Formula & Space group & System & Theory & Result & experiment \\
\hline
CrMnB8 & C2/m & +2.4% uniaxial strain along [100] & DFT-PBE & lattice constant a 7.349 Å; lattice constant b 2.888 Å; lattice constant c 7.121 Å; density 4.294 g/cm³; mean distance to the nearest neighbour 1.800 Å; shortest distance from B to its first shell of neighbours 1.729 Å & - \\
Ir4GdGe2 & No. 136 & - & PBE+U & lattice constant a 7.743 Å; lattice constant c 3.947 Å & - \\
SnSSe & No. 186 & -0.75% biaxial strain in the (0001) plane & PBE+D3(BJ) & lattice constant a 3.722 Å; lattice constant c 11.99 Å; density 5.305 g/cm³; mean distance to the nearest neighbour 2.635 Å; shortest distance from S to its first shell of neighbours 2.607 Å; longest distance from S to its first shell of neighbours 2.607 Å & - \\
Ag4OS & P-43m & - & DFT-PBEsol & lattice constant a 5.000 Å; density 6.371 g/cm³; mean distance to the nearest neighbour 2.090 Å & - \\
Ni3PdSi4 & No. 6 & +3% biaxial strain in the (001) plane & DFT (LDA) & lattice constant a 5.364 Å; lattice constant b 3.450 Å; lattice constant c 5.465 Å; density 6.484 g/cm³; mean distance to the nearest neighbour 2.295 Å; shortest distance from Si to its first shell of neighbours 2.237 Å & - \\
epsilon-SnAg3 & No. 59 & -1.6% biaxial strain in the (001) plane & DFT-PBEsol & lattice constant a 4.711 Å; lattice constant b 5.836 Å; lattice constant c 5.216 Å; density 10.24 g/cm³; mean distance to the nearest neighbour 2.901 Å; shortest distance from Ag to its first shell of neighbours 2.894 Å & SnAg3 (Pmmn): a = 4.78, b = 5.968, c = 5.184 Å (diffraction, on the paper's own axes); unstrained SnAg3 (Cu3Ti type (oP8), Pmmn): density 9.93 g/cm³ \\
1T-TaS2 & P-3m1 & -0.5% uniaxial strain along [1-100] & PBE+D3(BJ) & lattice constant a 3.316 Å; lattice constant c 5.788 Å; density 7.362 g/cm³; mean distance to the nearest neighbour 2.463 Å; shortest distance from Ta to its first shell of neighbours 2.463 Å; longest distance from Ta to its first shell of neighbours 2.465 Å & unstrained TaS2 (1T, P-3m1): a = 3.365 Å; unstrained TaS2 (1s, P-3m1): density 7.16 g/cm³ (x-ray) \\
AlInCo4O7 & No. 194 & - & PBE+U & lattice constant a 3.307 Å; lattice constant c 32.74 Å & - \\
InCu5Gd & No. 62 & - & PBE+U & lattice constant a 8.353 Å; lattice constant b 5.084 Å; lattice constant c 10.56 Å & - \\
Si7C3 & No. 44 & at 8 GPa & DFT-PBEsol & lattice constant a 3.217 Å; lattice constant b 3.375 Å; lattice constant c 24.70 Å; density 2.880 g/cm³; mean distance to the nearest neighbour 1.996 Å; shortest distance from C to its first shell of neighbours 1.886 Å & - \\
ordered BaSnSe1.5Te1.5 & No. 187 & at 2 GPa & DFT-PBE & lattice constant a 7.282 Å; lattice constant c 6.913 Å; density 5.920 g/cm³; mean distance to the nearest neighbour 2.999 Å & - \\
VScSi2 & No. 26 & - & DFT-PBEsol & lattice constant a 3.646 Å; lattice constant b 5.030 Å; lattice constant c 6.551 Å; density 4.203 g/cm³; mean distance to the nearest neighbour 2.476 Å; shortest distance from V to its first shell of neighbours 2.582 Å & - \\
Ge2Ga2Te5 & P-3m1 & +2.4% biaxial strain in the (0001) plane & rev-vdW-DF2 & lattice constant a 4.230 Å; lattice constant c 15.96 Å; density 6.197 g/cm³; mean distance to the nearest neighbour 2.873 Å; shortest distance from Ge to its first shell of neighbours 2.930 Å; longest distance from Ge to its first shell of neighbours 2.991 Å & - \\
Sn8AuPd & No. 21 & -0.75% biaxial strain in the (001) plane & DFT (r2SCAN) & lattice constant a 6.451 Å; lattice constant b 11.60 Å; lattice constant c 6.571 Å; density 8.463 g/cm³; mean distance to the nearest neighbour 2.811 Å; shortest distance from Pd to its first shell of neighbours 2.796 Å & - \\
Bi4AsO4Br & No. 12 & -1% biaxial strain in the (001) plane & DFT-PBE & lattice constant a 12.80 Å; lattice constant b 3.893 Å; lattice constant c 8.202 Å; density 8.835 g/cm³; mean distance to the nearest neighbour 2.438 Å; shortest distance from Bi to its first shell of neighbours 2.231 Å & - \\
W3NbS8 & - & atomically thin sheet, -2.4% uniaxial strain along a shortest lattice vector & DFT-PBEsol & lattice constant a 3.118 Å; lattice constant b 11.13 Å; mean distance to the nearest neighbour 2.397 Å; height between the outermost atoms 3.157 Å; shortest distance from Nb to its first shell of neighbours 2.420 Å; longest distance from Nb to its first shell of neighbours 2.472 Å & - \\